Computed values

WC gives trigonal Cu2 Ge1 La2 Sn1 (P3m1, trigonal) (using the Y2Cu2GeSn cell parameters) a theoretical band gap of 0.0 eV.
PBEsol gives triclinic Ag1 Cu1 S1 Si1 Te3 Zn1 (P1, triclinic) (biaxially strained by +1.6% in the (001) plane, cell otherwise fixed) a theoretical band gap of 0.2 eV.
LDA predicts that HgCN2 (P21/c) has a theoretical band gap of 1.7 eV.
r2SCAN+rVV10 gives cubic Fe2 W1 (Fd-3m, cubic) a theoretical band gap of 0.0 eV.
HSE06 gives orthorhombic Ag3 P1 S4 (Pmn2_1, orthorhombic) (biaxial ε_∥ = +0.5%, (001) plane) a theoretical band gap of 2.2 eV. Experiment gives unstrained Ag3 P1 S4 (Pmn21) a band gap of 2.43 eV (powder, diffuse reflectance).
HSE06 gives rhombohedral Cd1 S2 Sc1 (R-3m, rhombohedral) (using the MgScS2 cell parameters) a theoretical band gap of 0.0 eV.
r2SCAN0 gives rhombohedral As1 B2 P1 (R3m, rhombohedral) (2:2 superlattice) a theoretical band gap of 2.5 eV.
evGW0@r2SCAN gives wolframite-type ZnWO4 (-2.4% axial strain in the [001] direction) a theoretical band gap of 4.9 eV.
HSE06 predicts that monoclinic Ge3 Hf1 O8 (C2/m, monoclinic) has a theoretical band gap of 4.0 eV.
HSE06 predicts that tetragonal La1 Sn1 Zn1 (I4/mmm, tetragonal) (using the MgLaSn cell parameters) has a theoretical band gap of 0.0 eV.
PBEsol+D3 gives tetragonal Cl4 Cs2 Yb1 (I4/mmm, tetragonal) a theoretical band gap of 0.2 eV.
GLLB-SC predicts that cubic BaF2 (Fm-3m) has a theoretical band gap of 12.6 eV. In the lab, it shows a band gap of 11.0 eV (cubic fluorite).
r²SCAN gives LiTlS (P4/nmm) a theoretical band gap of 1.2 eV.
PBEsol+SOC predicts that orthorhombic Nb2 Si6 W1 (C222, orthorhombic) (using the V2WSi6 cell parameters) has a theoretical band gap of 0.0 eV.
MN12-SX predicts that Ca4Au4AsP3 (Imm2) has a theoretical band gap of 0.0 eV.
r²SCAN gives rhombohedral Ca2 I1 Sb1 (R-3m, rhombohedral) a theoretical band gap of 1.5 eV.
HSE06 predicts that orthorhombic As1 Ca2 F1 (Pmmn, orthorhombic) has a theoretical band gap of 1.8 eV.
r²SCAN predicts that rhombohedral Ba2 Br6 K1 Na1 (R3, rhombohedral) (biaxial ε_∥ = -1.5%, (0001) plane) has a theoretical band gap of 5.3 eV.
PBEsol predicts that L12 TiPd3 (+3% strain along [111], no Poisson relaxation) has a theoretical band gap of 0.0 eV.
CAM-B3LYP predicts that rhombohedral ordered Zr0.75Ti0.25S2 (R-3m, rhombohedral) has a theoretical band gap of 3.4 eV.
revTPSS gives rhombohedral In3 Pb2 Sb3 Sn1 (R3, rhombohedral) a theoretical band gap of 0.0 eV.
HSE12 predicts that orthorhombic Cu1 O3 Sr2 (Immm, orthorhombic) has a theoretical band gap of 0.0 eV. As measured, it has a band gap of 1.5 eV (single-chain cuprate).
r2SCAN0 gives tetragonal Ca1 Mo2 O4 (I4_1/amd, tetragonal) a theoretical band gap of 3.8 eV.
r²SCAN predicts that orthorhombic Ag3 Au5 V2 (Amm2, orthorhombic) has a theoretical band gap of 0.0 eV.
OFR2 predicts that HfCu2Zn (P4/mmm) has a theoretical band gap of 0.0 eV.
HSE06 predicts that orthorhombic Cs1 F5 Rb1 Sb1 (Amm2, orthorhombic) (biaxial ε_∥ = -0.8%, (100) plane) has a theoretical band gap of 6.1 eV.
WC predicts that trigonal Al1 I1 O6 Ra1 (P312, trigonal) has a theoretical band gap of 2.8 eV.
PBEsol gives hexagonal Al1 Mg1 Zn1 (P-62m, hexagonal) a theoretical band gap of 0.0 eV.
optB86b-vdW predicts that trigonal Ba1 Cu2 Mg1 P2 (P-3m1, trigonal) (biaxial ε_∥ = +0.5%, (11-20) plane) has a theoretical band gap of 0.0 eV.
DD-r2SCANH predicts that orthorhombic Ba2 Bi2 Mg1 (Cmc2_1, orthorhombic) has a theoretical band gap of 1.2 eV.
MS-B86bl gives trigonal C5 Si3 Ta2 (P3m1, trigonal) (-0.75% axial strain in the [0001] direction) a theoretical band gap of 0.0 eV.
TASK gives orthorhombic ordered In0.25Al0.75N (Amm2, orthorhombic) (biaxial ε_∥ = +1.5%, (001) plane) a theoretical band gap of 3.1 eV.